First-principles data

Crystal	Symmetry	System	Theory	Remark	Result	lab value
TiTaMo4	F-43m	-	SevenNet-0 (machine-learned potential)	without LO-TO splitting	top optical phonon 262 cm⁻¹	-
CaC2	P42/mnm	-	r2SCAN	-	volume 17.3 Å³ per atom	CaC2 (P-1): volume 16.32 Å³/atom (diffraction)
In2N3P3Sb4	No. 156	on the lattice of Ga2Sb4N3P3	r2SCAN+rVV10	-	density of states within about 0.4 eV of the Fermi level 0.355 states/eV per atom	-
B4Cr2InMo	No. 47	-	r2SCAN	-	volume 10.0 Å³ per atom	-
CrNbO3	R-3c	-	r2SCAN	-	refractive index at 589 nm 1.115; refractive index at 193 nm 1.932; extinction coefficient at 193 nm 1.328	-
MgZnIn4O8	Amm2	-	PBEsol	-	volume 11.7 Å³ per atom	-
α2-trititanium aluminide	-	+2.4% biaxial strain in the (10-10) plane	EAM (force field)	-	energy relative to the unstrained cell 12.50 meV/atom; mean in-plane stress, positive in tension 4.614 GPa	-
AlLaPd	No. 62	-	PBEsol+DMFT	-	largest lasting moment of a d shell in the paramagnet 0.009 μB; largest instantaneous moment of a d shell 0.755 μB; mass enhancement of the quasiparticles 1.004	-
Pb4SSnTe4	No. 107	-	r2SCAN	-	energy of formation -0.46 eV per atom	-
tetradymite-type Sb2SeTe2	-	-3% biaxial strain in the (11-20) plane	SCAN+rVV10	-	volume 29.4 Å³ per atom	unstrained Sb2SeTe2 (R-3m): volume 30.32 Å³/atom (302 K, diffraction)
LaSb	Pm-3m	on the lattice of LaAs	r2SCAN+rVV10	-	density of states within about 0.2 eV of the Fermi level 0.646 states/eV per atom; mean Fermi velocity 4.006 10⁵ m/s	-
CdMg2Se4Sn	No. 25	-	SevenNet-l3i5 (machine-learned potential)	-	volume 23.4 Å³ per atom	-